First-principles data

crystal  space group  method  remark  result  observed
CsFeO2  Fd-3m  DFT-PBE  -  maximum local moment m_max 3.15 Bohr magnetons; magnetization 0.00 T  CsFeO2 (Pbca): ordered moment 3.9 μB (for Fe, neutron powder diffraction)
thallium nickel sulfide (TlNi₂S₂)  I4/mmm  DFT-r2SCAN  -  maximum local moment m_max 0.53 Bohr magnetons; magnetization 0.00 T; absolute spin polarisation at the Fermi level 0.0 %; energy gain of the FM state over the most stable alternative spin configuration -8 meV per magnetic atom  -
manganese cobalt iridium germanide (MnCoIrGe)  F-43m  DFT-r2SCAN  -  maximum local moment m_max 3.48 Bohr magnetons; magnetization 1.12 T; absolute spin polarisation at the Fermi level 83 %; energy gain of the FM state over the most stable alternative spin configuration 113 meV per magnetic atom  -
lithium manganese sulfide (LiMn₃S₄)  I-42m  DFT-r2SCAN  -  maximum local moment m_max 3.96 Bohr magnetons; magnetization 0.00 T; absolute spin polarisation at the Fermi level 0.0 %; energy gain of the FM state over the most stable alternative spin configuration -46 meV per magnetic atom  -
erbium chromium boride (ErCrB₄)  Cmmm  DFT-PBE  4f moments left out  maximum local moment m_max 0.92 Bohr magnetons; magnetization 0.00 T; absolute spin polarisation at the Fermi level 0.0 %; energy gain of the FM state over the most stable alternative spin configuration -43 meV per magnetic atom  -
ordered Na₀.₂₅Li₀.₇₅MnF₅  I4₁/a  r²SCAN+rVV10  -  maximum local moment m_max 2.36 Bohr magnetons; magnetization 0.00 T; energy gain of the FM state over the most stable alternative spin configuration -5 meV per magnetic atom  -
Gd2Y3P4  C2/m  DFT-r2SCAN  -  maximum local moment m_max 7.09 Bohr magnetons; energy gain of the FM state over the most stable alternative spin configuration -37 meV per magnetic atom  -
Ac4Cu3IrO12  C2/m  DFT-r2SCAN  -  maximum local moment m_max 0.81 Bohr magnetons; magnetization 0.18 T; absolute spin polarisation at the Fermi level 99 %  -
cesium manganese oxide (CsMn₃O₆)  Cm  DFT-r2SCAN  -  maximum local moment m_max 3.17 Bohr magnetons; magnetization 0.00 T; energy gain of the FM state over the most stable alternative spin configuration -42 meV per magnetic atom  -
FeVO3  P63/mmc  r²SCAN+rVV10  -  maximum local moment m_max 3.84 Bohr magnetons; magnetization 0.74 T; absolute spin polarisation at the Fermi level 75 %  FeVO3 (phase not stated): saturation moment per atom 0.03 μB (4.2 K, at 11 kG, weak net moment, vibrating coil magnetometer)
rubidium iron vanadium oxide (Rb₂FeVO₅)  P2₁  DFT-HSE06  -  maximum local moment m_max 3.72 Bohr magnetons; magnetization 0.00 T; energy gain of the FM state over the most stable alternative spin configuration -204 meV per magnetic atom  -
copper oxychloride (Cu₂(OH)₃Cl)  C2/m  DFT-r2SCAN  -  maximum local moment m_max 0.70 Bohr magnetons; magnetization 0.00 T; energy gain of the FM state over the most stable alternative spin configuration -22 meV per magnetic atom  -